Simulation summary

| compound | space group | system | functional | remark | result | lab value |
|---|---|---|---|---|---|---|
| InBAlAs3 | Imm2 | (100) surface, 3.8 Å film | DFT-r2SCAN | - | electron affinity 3.84 eV | - |
| ZnMgO2(10-10) surface | R-3m | 5.2 Å thick | PBEsol+D3 | - | calculated smallest direct gap 0.705 eV | ZnMgO2 (alloy, P63mc): band gap 4.5 eV (film) |
| CuSnO2 | P4mm | neutral copper antisite on the tin site, supercell of 32 atoms | PBE+D3(BJ) | doubtful: the average over energy may be far from the value at the Fermi level itself, and can even change the other way | density of states within about 0.4 eV of the Fermi level 0.445 states/eV per atom | - |
| TaSiC2 | P3m1 | - | DFT-PBEsol | - | lattice constant a 3.195 Å; lattice constant c 5.516 Å | - |
| Pt4S4Se3Te | P1 | neutral selenium antisite on the platinum site (next to 4 S and 2 Se), supercell of 24 atoms | rev-vdW-DF2 | - | mean outward shift of the defect site's first shell of neighbours 0.144 Å; largest shift of a host atom 0.162 Å | - |
| InAgRb2Br6 | Fm-3m | - | PET-MAD-S 1.6 (machine-learned potential) | - | volume 33.0 Å³ per atom | - |
| Ga3AsSb2(100) surface | Imm2 | 8.6 Å thick | DFT-r2SCAN | doubtful: it includes the strain energy of another functional's geometry | surface energy 0.57 J/m² | - |
| Hf2Ta2NbCN4 | Cm | - | PET-OMat-S (machine-learned potential) | - | energy of formation -1.22 eV per atom | - |
| PdNi2Ti5Si8 | Pm | - | MACE-MPA-0 (machine-learned potential) | - | energy of formation -0.53 eV per atom | - |
| Ti3WO8 | Cmmm | - | DFT-PBEsol | - | lattice constant a 6.537 Å; lattice constant b 6.653 Å; lattice constant c 5.852 Å | - |
| BiSb | R3m | (11-20) surface, 8.9 Å film | WC | - | ionization potential 4.36 eV | - |
| tungsten carbide | R3m | neutral carbon vacancy defect (site 1 of 2), 28-site supercell, μ_C at the C-rich limit | rev-vdW-DF2 | - | defect formation energy 0.02 eV | - |
| FeNbP | F-43m | - | DFT-PBEsol | - | calculated widest gap near the Fermi level 0.465 eV; calculated gap between filled and empty levels 0.465 eV | - |
| SnSiO4 | Cmmm | bismuth atom occupying a silicon lattice site, 1/4 substitution | DFT-PBEsol | doubtful | substitution energy 5.94 eV | - |
| PtSn3S8 | P-1 | antimony atom occupying a sulfur lattice site (site 1 of 4), 1/16 substitution | PBE+D3(BJ) | doubtful: the moment doesn't fit the electron count, so bands are partly filled on this k-mesh | net spin moment of the cell 0.778 μB; largest spin moment on one atom 0.151 μB | - |
| CoMnGe2 | C2/m | - | DFT-PBEsol | - | lattice constant a 11.48 Å; lattice constant b 3.835 Å; lattice constant c 4.901 Å; density 8.247 g/cm³; mean distance to the nearest neighbour 2.357 Å; β of the conventional cell 104.8 ° | - |